First-principles data

When orthorhombic IrIn2 (Fddd, no. 70) ((001) in-plane biaxial strain of +3%, no out-of-plane cell relaxation) is calculated with HSE06, the theoretical band-gap energy is 0.00 eV. We ran GW (G0W0 from r2SCAN) on C4H8N2O2S (P-1) and found that its theoretical band-gap energy is 5.04 eV. Experiment gives ScNbO4 (P2/c) an optical gap of 4.8 eV (from a fit with excitons, not a Tauc plot, at room temperature, by diffuse reflectance, on a powder). We ran PBEsol on ScNbO4 (Cmmm) (+0.8% uniaxial strain along [100]) and found that its theoretical band-gap energy is 2.09 eV. We ran r2SCAN on SrPbH2O2ClBr (P3m1) (-0.8% uniaxial strain along [11-20]) and found that its theoretical band-gap energy is 3.44 eV. When monoclinic MgCdPbSnTe4 (P2/m, no. 10) is calculated with BEEF-vdW, the theoretical band-gap energy is 0.00 eV. When CsZnP (P-6m2) is calculated with r2SCAN0+SOC, the theoretical band-gap energy is 2.32 eV. We ran BEEF-vdW on tetragonal PtFe6Ni7 (P4/mmm, no. 123) (at p = 4.5 GPa) and found that its theoretical band-gap energy is 0.00 eV. When MnFe2CoNi (Fmm2) (+1% uniaxial strain along [010]) is calculated with HSE06, the theoretical band-gap energy is 0.00 eV. We ran HSE06 on Sc3FeO6 (R-3) (remark: not the ground state) and found that its theoretical band-gap energy is 3.55 eV. We ran HSE06+D3 on C2H9N4O4P (Cc) (at 3 GPa) and found that its theoretical band-gap energy is 6.44 eV. We ran r2SCAN on cubic SrMn7O12 ((001) in-plane biaxial strain of -3%, no out-of-plane cell relaxation) and found that its theoretical band-gap energy is 0.00 eV. When rhombohedral Zr2Ti5C3N4 (R3m, no. 160) (+2.4% (0001) biaxial strain) is calculated with SCAN, the theoretical band-gap energy is 0.00 eV. We ran HSE06 on trigonal Y2Pt3PdGa2 (P3m1, no. 156) and found that its theoretical band-gap energy is 0.00 eV. When CsCl-type PuSe is calculated with BLYP, the theoretical band-gap energy is 0.00 eV. When Ni6Pd2Sn3Sb (Pmm2) (+0.5% uniaxial strain along [001]) is calculated with HSE06, the theoretical band-gap energy is 0.00 eV. When trigonal HfGeSi2O8 (P3, no. 143) (+1.6% (0001) biaxial strain) is calculated with r2SCAN, the theoretical band-gap energy is 5.18 eV.